Formula	Space group	Method	Bulk modulus B0 [GPa]	expt.
rhombohedral W2Hf3C5	R-3m	PET-OMat-S (machine-learned potential)	274	-
cubic ZrIr7	Fm-3m	PBEsol	342	-
tetragonal CuCd2GaTe4	I-42m	r2SCAN	45	-
trigonal BaCa2ZnSi2O8	P-3m1	rigid-ion Morse (force field)	105	-
rhombohedral La2CoAlO6	R-3	PBEsol	198	-
rhombohedral Sc2S2Se	R-3m	rev-vdW-DF2	37	-
trigonal AuAgCo2In2	P3m1	PET-OMat-S (machine-learned potential)	101	-
cubic NaBaHfNbO6	F-43m	SevenNet-0 (machine-learned potential)	168	-
orthorhombic ZrGeO4	Cmmm	r2SCAN	228	ZrGeO4 (I41/a): bulk modulus 238 GPa (high-pressure angle-dispersive powder X-ray diffraction)
rhombohedral Hg3S2Se	R3m	PBEsol	57	-
rhombohedral Hf4NbCN4	R3m	MACE-MPA-0 (machine-learned potential)	276	-
rhombohedral Co2RhAl4	R-3m	PBEsol	161	-
rhombohedral VSi3C4	R3m	SevenNet-l3i5 (machine-learned potential)	203	-
trigonal GaB2NAs2	P3m1	HSE06	150	-
hexagonal Sc2Co3In	P63/mmc	r2SCAN	113	-
rhombohedral TaMoCo10	R-3	SevenNet-l3i5 (machine-learned potential)	207	-